DFT results

crystal & space group & system & functional & result & lab value \\
\hline
rhombohedral MnNi$_{3}$O$_{6}$ & R3 & - & r²SCAN+U & theoretical lowest direct bandgap 1.12 eV & - \\
tetragonal AuLi$_{2}$Na$_{2}$ & P4/nmm & - & r²SCAN, for the best-conducting or the mean polarisation & energy ħω_pl of the lowest plasma resonance (highest-conductivity or mean polarisation) 6.90 eV & - \\
B2 AlY & - & - & r2SCAN & mass density 4.12 g/cm³; energy relative to competing phases 41 meV atom⁻¹; crystal binding energy relative to isolated atoms 4.29 eV per atom; Fermi-level density of states 0.32 per eV per atom & AlY (Cmcm): density = 3.921 g/cm³ (X-ray density) \\
hexagonal PbClF & P$\bar{6}$2m & - & r²SCAN+rVV10 & mass density 7.41 g/cm³; energy relative to competing phases 97 meV atom⁻¹; crystal binding energy relative to isolated atoms 3.76 eV per atom & PbClF (matlockite, P4/nmm): density = 7.129 g/cm³ \\
sulvanite NbCu$_{3}$Se$_{4}$ & - & - & r²SCAN+rVV10 & V/N 22.1 Å3/atom & - \\
Be2C & Fm-3m & - & PBEsol, at 300 K with vibrations & mean atomic volume at T = 300 K from the PBEsol functional with lattice vibrations 6.80 Å3/atom & volume = 6.77 Å³/atom (diffraction) \\
orthorhombic LuSeCl & Pbcn & - & r²SCAN+D4 & V/N 31.3 Å3/atom & - \\
rhombohedral Na$_{2}$N$_{4}$OC & R3m & - & r2SCAN & E$_{form}$ -0.58 eV per atom & - \\
cubic Tc$_{4}$H$_{3}$ & Fd$\bar{3}$m & - & r2SCAN & total magnetic moment per atom 0.00 μB per atom & - \\
PbSbF5 & Imm2 & - & HSE06 & theoretical band gap E$_{g}$ 4.07 eV & - \\
cubic Sn$_{2}$Co & Fm$\bar{3}$m & - & r2SCAN & mass density 8.50 g/cm³; energy relative to competing phases 58 meV atom⁻¹; crystal binding energy relative to isolated atoms 3.69 eV per atom; Fermi-level density of states 0.56 per eV per atom & - \\
tetragonal CuPb$_{4}$NaTe$_{5}$ & I$\bar{4}$ & - & r2SCAN & V/N 32.4 Å3/atom & - \\
Ga2O3 & P1 & - & r2SCAN & V/N 10.7 Å3/atom & Ga2O3 (C2/m): volume = 10.44 Å³/atom (273 K, diffraction) \\
tetragonal SnTl$_{4}$S$_{3}$ & P4/ncc & - & r2SCAN & optical permittivity ε$_{opt}$ 12.06 & - \\
tellurobismuthite (Bi$_{2}$Te$_{3}$) & - & temperature: 300 & r²SCAN+rVV10 & r2SCAN-BTE phonon thermal conductivity at 300 K, maximised over all directions 2.25 W/(m·K); lattice thermal conductivity along the least conductive direction at 300 K (BTE, r2SCAN) 0.70 W/(m·K); max-to-min anisotropy ratio of the phonon thermal conductivity at 300 K from r²SCAN BTE calculations 3.21; isotopically pure average lattice thermal conductivity at 300 K (r2SCAN, BTE) 1.74 W/(m·K); mean ratio of phonon line width to phonon frequency at 300 K (DFT-BTE, r2SCAN) 2.1 %; phonon mean free path at 50% cumulative lattice thermal conductivity at 300 K (BTE, r2SCAN) 25.3 nm & - \\
orthorhombic Co$_{2}$Se$_{2}$ICl & Pmm2 & - & r²SCAN+rVV10 & mass density 5.66 g/cm³; energy relative to competing phases 103 meV atom⁻¹; crystal binding energy relative to isolated atoms 3.43 eV per atom; Fermi-level density of states 0.19 per eV per atom & - \\
tetragonal TaLi$_{3}$O$_{4}$ & I4/mmm & - & r2SCAN & E$_{form}$ -2.65 eV per atom & - \\
GaBr3 & P63/mmc & - & r²SCAN+D4 & V/N 33.6 Å3/atom & GaBr3 (P21/c): volume = 32.76 Å³/atom (diffraction) \\
AgBSe2 & I-42d & - & GW (G0W0@r²SCAN) & theoretical band gap E$_{g}$ 2.83 eV & - \\
CsBeCl3 & Amm2 & - & r²SCAN+rVV10, at 0 K, by one route & spontaneous polarization 35.3 μC/cm² & - \\
MgNiO2 & Fd-3m & - & r²SCAN+U & theoretical lowest direct bandgap 4.07 eV & - \\
tetragonal Pd$_{2}$BaP$_{4}$ & I4/mmm & - & PBEsol & logarithmic average phonon frequency ω$_{log}$ 16.0 meV; electron–phonon coupling constant times mean square phonon energy 233 meV² & - \\
cubic GaPtMgSc & F$\bar{4}$3m & - & PBE & mass density 8.21 g/cm³; energy relative to competing phases 123 meV atom⁻¹; crystal binding energy relative to isolated atoms 4.15 eV per atom; Fermi-level density of states 0.06 per eV per atom & - \\
monoclinic NaN$_{3}$ & C2/m & - & PBEsol & ε$_{s}$ 5.0 & NaN3 (R-3m): static permittivity = 6.4 \\